C6H16CoN10O8 (P-1) (+2.4% biaxial strain in the (001) plane) was studied in rVV10, where its maximum spin magnetic moment on a single atom equals 2.600 μ_B, its energy relative to the unstrained structure equals 1.159 meV/atom and its average in-plane stress (tensile positive) equals 0.852 GPa. Within DFT-PBEsol, RbRuTe2 (C2/c) (at 1.5 GPa) is found to have a theoretical band gap of 0.00 eV. Within MVS, In2B2Al3As7 (R3m) (remark: doubtful: so small a gap may close between the k-points) is found to have a median of the energy distribution of optical transitions of 4.854 eV. Within MACE-MPA-0 (machine-learned potential), cubic Laves phase ZrCo2 is found to have a Hill-averaged shear modulus GH of 44.36 GPa, a Young's modulus E in the Hill approximation of 122.2 GPa, a C11 of 215.4 GPa, a C12 of 142.4 GPa, a C44 of 50.53 GPa and a Poisson's ratio νH in the Hill approximation of 0.378. Experimentally, ZrCo2 (Fd-3m) has a C11 of 233 GPa. Within DFT-PBEsol, Tl4MnSnF12 (R-3m) (at 2 GPa) is found to have a relative volume change of -7.145 %. Cd3Hg2Zn3S8 (P3m1) was studied in Stillinger-Weber (force field) (remark: without LO-TO splitting), where its ω_max(Γ) equals 445 1/cm. Within MACE-MPA-0 (machine-learned potential), Ca2RuO4 (I4/mmm) is found to have a mean atomic volume of 12.9 A^3/atom. In the lab, Ca2RuO4 (Pbca) shows a volume of 12.69 Å³/atom (diffraction). Within MN15, Ga3Al2P4Sb (Imm2) is found to have a theoretical band gap of 2.90 eV. Within HSE12, Al3NbW2Ag2 (Pmm2) (at 3 GPa) is found to have a mean atomic volume of 15.9 A^3/atom. NaFe2Sb2 (I4/mmm) was studied in DFT-PBEsol, where its unit-cell edge length a equals 3.469 Å, its c lattice constant equals 17.04 Å, its ρ equals 6.127 g/cm3, its mean distance to the closest neighbouring atom equals 2.697 Å, its minimum distance from Fe to its nearest neighbors equals 2.453 Å and its maximum distance from Fe to its first-shell neighbors equals 2.601 Å. Co2Pt2Ni3 (C2/m) (under uniaxial strain of +2.4% in the [010] direction) was studied in EAM (force field), where its mean atomic volume equals 11.8 A^3/atom. Within DFT-HSE06, stannite-type CuMn2InSe4 (I-42m) is found to have a mean atomic volume of 25.3 A^3/atom.